First-principles data

Q: What does DFT-r2SCAN give for IrThGe₂Si in Imm2, no. 44?
A: The cell volume per atom is 19.0 Å^3/atom.

Q: What does r²SCAN+rVV10 give for Sc2SnF8 in Cmc21?
A: The cell volume per atom is 16.4 Å^3/atom.

Q: What does r²SCAN+rVV10 give for MnRu₂Sb in Fm3̄m, no. 225?
A: The cell volume per atom is 14.8 Å^3/atom.

Q: What does r²SCAN+rVV10 give for CrK₂P₂ in Ibam, no. 72?
A: The cell volume per atom is 26.6 Å^3/atom.

Task: estimate the r²SCAN+U result for VOF in P4₁2₁2, no. 92.
Answer: cell volume per atom 11.0 Å^3/atom

Task: estimate the r²SCAN+U result for ordered Cs₀.₅K₀.₅MoF₃ in F4̄3m, no. 216.
Answer: cell volume per atom 19.1 Å^3/atom

Task: estimate the DFT-PBE result for Al₂La₂I in P6₃/mmc, no. 194.
Answer: cell volume per atom 29.7 Å^3/atom
Measurements on Al2La2I (P63/mmc) find a volume of 29.14 Å³/atom (diffraction).

Task: estimate the DFT-r2SCAN result for Sn₃PdRu₅Mg₃ in I4̄m2, no. 119.
Answer: cell volume per atom 15.7 Å^3/atom

Q: What does DFT-r2SCAN give for HfGeS in P4/nmm, no. 129?
A: The cell volume per atom is 17.4 Å^3/atom.
Measurements on it find a volume of 17.25 Å³/atom (diffraction).

Q: What does DFT-r2SCAN give for TeSeO₄ in Ima2, no. 46?
A: The cell volume per atom is 15.7 Å^3/atom.
Measurements on TeSeO4 (P1) find a volume of 15.14 Å³/atom (diffraction).

Q: What does DFT-r2SCAN give for LiScPd2 in Fm-3m?
A: The cell volume per atom is 15.7 Å^3/atom.

Task: estimate the DFT-PBEsol result for ReO₃ in Pmmm, no. 47.
Answer: cell volume per atom 13.8 Å^3/atom
In experiments on ReO3 (Pm-3m), the volume is 13.02 Å³/atom (diffraction).

Task: estimate the DFT-PBEsol result for NaGeAsO₅ in C2/c, no. 15.
Answer: cell volume per atom 11.0 Å^3/atom

Task: estimate the r²SCAN+rVV10 result for VNaRbSe₃ in C2/c, no. 15.
Answer: cell volume per atom 28.0 Å^3/atom

Task: estimate the r²SCAN+U+rVV10 result for VCl2 in P-31c.
Answer: cell volume per atom 21.3 Å^3/atom

Q: What does DFT-r2SCAN give for NbRb₂F₆ in P3̄m1, no. 164?
A: The cell volume per atom is 16.8 Å^3/atom.
Experimentally, it has a volume of 17.03 Å³/atom (293 K, diffraction).

Q: What does DFT-r2SCAN give for Mo₃LiAsS₅ in Cmc2₁, no. 36?
A: The cell volume per atom is 18.5 Å^3/atom.

Task: estimate the r²SCAN+rVV10 result for LuSCl in Pmmn, no. 59.
Answer: cell volume per atom 25.1 Å^3/atom

Q: What does r²SCAN+U give for V₄LiO₈ in Cc, no. 9?
A: The cell volume per atom is 9.4 Å^3/atom.

Q: What does r²SCAN+rVV10 give for KOsI6 in R-3?
A: The cell volume per atom is 36.7 Å^3/atom.

Q: What does DFT-r2SCAN give for PdNbP in Pnma, no. 62?
A: The cell volume per atom is 14.8 Å^3/atom.

Task: estimate the DFT-r2SCAN result for CoSr₂O₄ in P2₁/m, no. 11.
Answer: cell volume per atom 16.2 Å^3/atom

Q: What does r²SCANh give for InAl3P4 in P21?
A: The cell volume per atom is 21.6 Å^3/atom.

Q: What does r²SCAN+D4 give for BiCl₃ in Cmc2₁, no. 36?
A: The cell volume per atom is 26.6 Å^3/atom.
Measurements on BiCl3 (Pna21) find a volume of 27.58 Å³/atom (diffraction).

Q: What does r²SCAN+U+rVV10 give for MnRbO₂ in Pmmn, no. 59?
A: The cell volume per atom is 14.2 Å^3/atom.

Task: estimate the r²SCAN+U result for WGaGdO₆ in P321, no. 150.
Answer: cell volume per atom 12.1 Å^3/atom

Task: estimate the DFT-r2SCAN result for BiCsO₃ in P3̄1c, no. 163.
Answer: cell volume per atom 20.3 Å^3/atom

Q: What does DFT-r2SCAN give for Mg5Ag in P-62m (no spin)?
A: The cell volume per atom is 20.9 Å^3/atom.

Q: What does DFT-PBE give for Ag2TeO4 in Fddd?
A: The cell volume per atom is 17.0 Å^3/atom.

Q: What does r²SCAN+rVV10 give for WAgCsO₄ in I4̄, no. 82?
A: The cell volume per atom is 21.2 Å^3/atom.

Task: estimate the r²SCAN+U result for V₂Fe₂O₅F₃ in Pm, no. 6.
Answer: cell volume per atom 10.8 Å^3/atom

Task: estimate the r²SCAN+U result for CrMnCuO₄ in P2/m, no. 10.
Answer: cell volume per atom 12.0 Å^3/atom